Compound; Space group; Case; Method; Remark; Result; experiment
Rb₂BrI; P4/mmm, #123; -; GGA-PBE; -; formation energy from the elements -1.67 eV atom⁻¹; -
InTe; Fm-3m; at 4 GPa; PBEsol+D3; without LO-TO splitting; highest phonon wavenumber at q = 0 (without LO–TO splitting) 113 cm^-1; -
Zr₂Ag; I4/mmm, #139; -; GGA-PBEsol; -; "lattice parameter along the a axis 3.204 angstrom; lattice constant c 12.02 angstrom; crystallographic density Dx 7.815 g/cm^3; average nearest-neighbour interatomic distance 2.991 angstrom; shortest Zr–neighbor distance in the first coordination shell 2.991 angstrom; maximum first-shell bond length around zirconium 3.204 angstrom"; a = 3.246, c = 12.004 Å (X-ray powder diffraction)
CdZn₂S₃; P3m1, #156; -; GGA-PBE; -; hole conductivity effective mass (directional harmonic mean) 0.475 m0; -
SnSiO₄; P2₁, #4; -; PBE0@PBE; -; calculated smallest direct gap 5.138 eV; -
Sr₂NbZrO₆; I4/m, #87; -; MACE-MPA-0 (machine-learned potential); without LO-TO splitting; highest phonon wavenumber at q = 0 (without LO–TO splitting) 662 cm^-1; -
Ba3ZrTi2O9; Amm2; -; rigid-ion Morse (force field); doubtful; volume per atom 13.5 Å^3/atom; -
Hf₃W₃Al₂C₄; P3m1, #156; -; LDA; -; DOS near EF (about ±0.4 eV) 0.405 states/eV per atom; -